cubic magnesium telluride(110) slab [F-43m], 4.6 Å film | PBEsol+SOC | EA 3.13 eV
L12 HfAl3 [Pm-3m], (111) surface, 7.0 Å film | PBE | DOS near EF (about ±0.2 eV) 0.465 states/eV per atom
trigonal InGa2SbAs2(11-20) slab [P3m1], 4.3 Å film | LDA | EA 3.88 eV
iridium(001) slab, 7.7 Å film | r²SCAN | vacuum work function 5.68 eV; vs experimental value: work function 5.67 eV (fcc, single crystal, (001) face)
orthorhombic CuH2AsO4 [Pna21], neutral H vacancy (site 1 of 2), 32-atom cell | HSE03 | theoretical largest eigenvalue gap in the neighborhood of the Fermi level 1.244 eV | theoretical energy separation between the highest filled and lowest empty states 0.000 eV | total spin magnetic moment of the cell 1 μ_B | largest local magnetic moment (spin contribution) 0.471 μ_B
wurtzite GaN [P63mc], (10-10) surface, 8.3 Å film | SevenNet-l3i5 (machine-learned potential) | surface energy per unit area 1.52 J/m^2
NiAl4 [I4/m], (110) surface, 4.3 Å film | PBEsol | vacuum work function 4.52 eV
anatase hafnia(100) slab [I41/amd], 8.0 Å film | PBEsol | theoretical band gap 4.12 eV; vs experimental value: bulk HfO2 (amorphous): band gap 5.7 eV (electron energy loss spectroscopy)
Laves phase KBi2, substitutional Cs on the K site, 1 in 8 | optB86b-vdW (remark: doubtful: it includes the strain energy of another functional's geometry) | substitution energy -0.10 eV
rhombohedral Al5PAs4(11-20) slab [R3m], 6.0 Å film | WC | IP 5.41 eV
W2Mo2Se6TeS, 2D form | MACE-MPA-0 (machine-learned potential) | enthalpy of formation -0.61 eV atom⁻¹
KAlMo2O8 [P-3m1], (10-10) surface, 4.9 Å film | HSE06@PBE | EA 5.45 eV
rhombohedral Hf3Sn3N8 [R-3m], substitutional In on the Sn site (6-fold site), 1 in 6 | PBEsol | lattice constant a 6.410 Å | length of lattice vector c 15.57 Å | doped-site bond distance d_avg, averaged over the 6 nearest neighbours 2.273 Å | atomic volume change ΔΩ/Ω0 0.478 %
SrPbTi2O6 [P4mm], Ta substituting for Ti, 25% Ta | HSE06 (remark: doubtful) | total spin magnetic moment of the cell 0.250 μ_B | largest local magnetic moment (spin contribution) 0.080 μ_B
GeSSe [P2/m], sheet, 2 layers | r²SCAN | EA 5.85 eV
Sb4S3Te3 [C2/m], (010) surface, 8.2 Å film | PBEsol | EA 3.94 eV
IrTe2 [P-3m1], Si substituting for Ir, 1 in 9 | PBE+D3(BJ) | lattice constant a 3.945 Å | length of lattice vector c 5.256 Å | doped-site bond distance d_avg, averaged over the 6 nearest neighbours 2.722 Å | atomic volume change ΔΩ/Ω0 0.676 %
tetragonal TiTaNb2C4(110) slab [P4mm], 4.4 Å film | PBEsol | vacuum work function 3.51 eV
NiSi [Pmmn], (100) surface, 8.9 Å film | PBEsol | ⟨dNN⟩ 2.304 Å | height difference between the highest and lowest nuclei in the film 7.365 Å | separation of the closest pair of atoms 2.248 Å
orthorhombic Cd2ZnS2Se(010) slab [Imm2], 4.1 Å film | PW91 (remark: doubtful: it includes the strain energy of another functional's geometry) | surface energy per unit area 0.35 J/m^2
tetragonal Fe2Co2Ni3Pt [I4mm] | PET-OMat-S (machine-learned potential) | enthalpy of formation -0.05 eV atom⁻¹
rhombohedral GeCr2SiTe6 [R3] | rev-vdW-DF2 | largest local magnetic moment (spin contribution) 3.021 μ_B
hexagonal sodium bismuthide(0001) slab [P63/mmc], 14.4 Å film | PBE (remark: doubtful: it includes the strain energy of another functional's geometry) | surface energy per unit area 0.24 J/m^2
monoclinic W3Zr2Si4 [C2/m] | rev-vdW-DF2 | average volume per atom 16.0 Å³/atom
rhombohedral ScAlN2(10-10) slab [R-3m], 4.4 Å film | PBE (remark: doubtful: it includes the strain energy of another functional's geometry) | surface energy per unit area 2.66 J/m^2
monoclinic zinc germanium nitride(010) slab [P21/c], 15.9 Å film | PBEsol | theoretical band gap 1.48 eV; vs experimental value: bulk ZnGeN2 (Pna21): band gap 3.42 eV (powder)
trigonal Sn2GeSeTe2 [P3m1], substitutional P on the Te site (next to 3 Ge and 3 Sn), 1 in 8 | PBEsol | lattice constant a 4.179 Å | length of lattice vector c 10.76 Å | doped-site bond distance d_avg, averaged over the 6 nearest neighbours 2.801 Å | atomic volume change ΔΩ/Ω0 -2.881 %
PtPdSi2 [P21/m], (010) surface, 5.4 Å film | PBE | vacuum work function 4.68 eV
silicon ditelluride, substitutional In on the Si site in a sheet, 14.3% In | PBE | out-of-plane distance between the outermost atoms 3.393 Å | doped-site bond distance d_avg, averaged over the 6 nearest neighbours 2.951 Å | change in the in-plane area per atom 1.820 %
Heusler Co2MnSi(110) slab [Fm-3m], 3.9 Å film | SevenNet-l3i5 (machine-learned potential) | surface energy per unit area 1.92 J/m^2
TiIrO4, (100) surface slab, about 10 Å thick ({110} on the underlying tetragonal axes), with Se for the outermost O | LDA | ⟨dNN⟩ 2.001 Å | out-of-plane distance between the outermost atoms 10.38 Å | shortest interatomic distance between a substituted site and the remainder of the film 2.571 Å
Sn5ZnO6 [Pm] | r²SCAN | theoretical min. direct gap 1.933 eV